DFT results

rhombohedral barium carbonate (BaCO3) (space group R3m), ε_[0001] = +4.5%, uniaxial by DFT (PBEsol) => volume 15 Å³/atom [expt.: unstrained BaCO3 (Pnma): volume = 15.22 Å³/atom (diffraction)]
2H-SnS2 (space group P-3m1), +1% biaxial strain in the (0001) plane by PET-OMat-S+D3(BJ) (machine-learned potential) => volume 23 Å³/atom
γ-CuBr (space group F-43m) by DFT (PBE) => volume 23 Å³/atom [expt.: volume = 23.09 Å³/atom (diffraction)]
tetragonal ordered Zr0.5Ti0.5N (space group P4/mmm), SL with (m, n) = (1, 1) by DFT (r2SCAN) => volume 11 Å³/atom
rhombohedral IO3Rb (space group R3m) by MACE-MPA-0 (machine-learned potential) => volume 20 Å³/atom [expt.: IO3Rb (Pm-3m): volume = 18.47 Å³/atom (diffraction)]
4H-zinc sulfide by Stillinger-Weber (force field) => volume 20 Å³/atom [expt.: volume = 19.81 Å³/atom (4-layer polytype, diffraction)]
cubic cuprous oxide (Cu2O) (space group Pn-3m), -0.5% (001) biaxial strain by WC => volume 13 Å³/atom [expt.: unstrained Cu2O (Pn-3m): volume = 12.97 Å³/atom (diffraction)]
rutile-type ruthenium dioxide, ε_[110] = +0.75%, uniaxial by DFT (LDA) => volume 10 Å³/atom [expt.: unstrained RuO2 (P42/mnm): volume = 10.46 Å³/atom (diffraction)]
rock-salt hafnium nitride (space group Fm-3m) by DFT (r2SCAN) => volume 12 Å³/atom [expt.: volume = 11.53 Å³/atom (diffraction)]
NaInO2 (space group R-3m), +2.4% biaxial strain in the (0001) plane by AM05 => volume 13 Å³/atom
zinc-blende CdSe (space group F-43m), -0.8% uniaxial strain along [001] by bond-order (force field) => volume 28 Å³/atom [expt.: unstrained CdSe (P63mc): volume = 28.05 Å³/atom (diffraction)]
cubic boron nitride, at 8 GPa by PET-OMAD-S (machine-learned potential) => volume 6 Å³/atom [expt.: BN (F-43m) at ambient pressure: volume = 5.91 Å³/atom (diffraction)]
half-Heusler BiCuMg (space group F-43m) by DFT (LDA) => volume 20 Å³/atom
trigonal Al2As2BP (space group P3m1) by PET-OMat-S (machine-learned potential) => volume 19 Å³/atom
trigonal ordered Mg0.5Zn0.5Se (space group P3m1), -0.5% (0001) biaxial strain by DFT (LDA) => volume 23 Å³/atom
trigonal AuCuSn2 (space group P-3m1) by DFT (LDA) => volume 20 Å³/atom
fluorite-type cobalt disilicide (space group Fm-3m) by DFT (PBE) => volume 13 Å³/atom [expt.: volume = 12.87 Å³/atom (diffraction)]
trigonal ordered Mg0.5Cd0.5S (space group P3m1), ε_[0001] = +3%, uniaxial by PBE+D3(BJ) => volume 24 Å³/atom
B1 yttrium monosulfide, ε_[110] = -1%, uniaxial by PET-OMat-S (machine-learned potential) => volume 21 Å³/atom [expt.: unstrained YS (Fm-3m): volume = 20.65 Å³/atom (diffraction)]
gallium phosphide (GaP) by DFT (r2SCAN) => volume 21 Å³/atom [expt.: volume = 20.24 Å³/atom (diffraction)]
β′-CuZn by r2SCAN+SOC => volume 12 Å³/atom [expt.: volume = 12.77 Å³/atom (diffraction)]
trigonal C3Ta2Ti (space group P-3m1) by DFT (PBEsol) => volume 11 Å³/atom
rutile SnO2 (space group P42/mnm), -3% biaxial strain in the (001) plane by DFT (PBEsol) => volume 12 Å³/atom [expt.: unstrained SnO2 (P42/mnm): volume = 11.92 Å³/atom (diffraction)]
TiWN2 (space group P-6m2) by PET-OMat-S (machine-learned potential) => volume 10 Å³/atom
TaW (space group P4/nmm) by DFT (PBEsol) => volume 17 Å³/atom
AlB2-type ScB2 (space group P6/mmm) by DFT (r2SCAN) => volume 10 Å³/atom [expt.: volume = 10.08 Å³/atom (diffraction)]
hexagonal diamond silicon, +1.5% (10-10) biaxial strain by WC => volume 21 Å³/atom [expt.: unstrained Si (Fd-3m): volume = 20.02 Å³/atom (298 K, diffraction)]
MoPt2-type VPt2 (space group Immm) by DFT (LDA) => volume 14 Å³/atom [expt.: volume = 14.39 Å³/atom (diffraction)]
InAl3Sb4 (space group R3m) by DFT (PBEsol) => volume 31 Å³/atom
fluorite-type PtSn2 (space group Fm-3m) by PET-OMAD-S (machine-learned potential) => volume 22 Å³/atom [expt.: volume = 22.19 Å³/atom (diffraction)]
hexagonal AuGeLa (space group P6_3mc), +1.5% (0001) biaxial strain by r2SCAN+SOC => volume 24 Å³/atom [expt.: unstrained AuGeLa (P63mc): volume = 23.45 Å³/atom (diffraction)]
hexagonal close-packed zinc, +1.2% (0001) biaxial strain by DFT (r2SCAN) => volume 14 Å³/atom [expt.: unstrained Zn (P63/mmc): volume = 15.21 Å³/atom (diffraction)]